Calculated properties

crystal; symmetry; method; remark; E_f [eV atom⁻¹]; lab value
CoPtNi2; Cmmm; PBEsol; -; -0.02; -
Mo2Ru2NiSi4; P3m1; PBE; doubtful: it includes the strain energy of another functional's geometry; -0.03; -
ZnSiBi2; R3m; MACE-MPA-0 (machine-learned potential); -; 0.25; -
InSi2SbO8; I-4m2; vdW-DF-C09; -; -2.02; -
Si3C; Pmn2_1; r2SCAN+rVV10; doubtful: it includes the strain energy of another functional's geometry; 0.13; -
Nb2Se5; Pbam; r2SCAN; -; -0.56; -
Pb2TiNbO6; P4/mmm; PW91; -; -2.22; -
KBiF4; Cmmm; PBEsol; -; -2.50; -
SnNiCu2; Amm2; PBE; doubtful: it includes the strain energy of another functional's geometry; -0.04; SnNiCu2 (alloy, Fm-3m): formation enthalpy -56.39 kJ/mol (298 K, tin solution drop calorimetry)
Mn4WVTi2; R-3m; PET-OMat-S (machine-learned potential); -; -0.30; -
HfAl2PbO6; P4/mmm; PBEsol; -; -2.62; -
Cu4Pt; R-3m; PBEsol; -; -0.04; -
BaCaZrTiO6; F-43m; r2SCAN; doubtful: it includes the strain energy of another functional's geometry; -3.42; -
HfZrO4; P21; MACE-MPA-0+D3(BJ) (machine-learned potential); -; -3.69; -
Bi2MnCa; P4/nmm; MACE-MPA-0 (machine-learned potential); -; -0.27; -
anti-rutile dititanium nitride; -; LDA; -; -1.65; formation enthalpy -1.373 eV/atom (handbook value quoted as experimental)
ordered Al0.5Sc0.25In0.25N; I-4m2; r2SCAN; -; -1.12; -
ordered Ta0.25Nb0.75N; Pmm2; MACE-MPA-0+D3(BJ) (machine-learned potential); -; -1.11; -
ordered Mg0.375Hg0.625S0.875Se0.125; P3m1; optB88-vdW; doubtful: it includes the strain energy of another functional's geometry; -0.70; -
ScHO2; P6_3/mmc; MACE-MPA-0+D3(BJ) (machine-learned potential); -; -2.79; ScHO2 (orthorhombic): formation enthalpy -1093.3 kJ/mol, or -2.8328 eV/atom (298 K)
Hg2SSe; P3m1; PET-OMat-S (machine-learned potential); -; -0.15; -
Nb2MoN3; P-3m1; PBEsol; doubtful: it includes the strain energy of another functional's geometry; -1.06; -
ordered MoSe0.25Te1.75; P3m1; SevenNet-l3i5 (machine-learned potential); doubtful: it includes the strain energy of another functional's geometry; -0.33; -
ordered ZnS0.6Se0.2Te0.2; C222_1; PET-OMAD-S (machine-learned potential); -; -0.68; -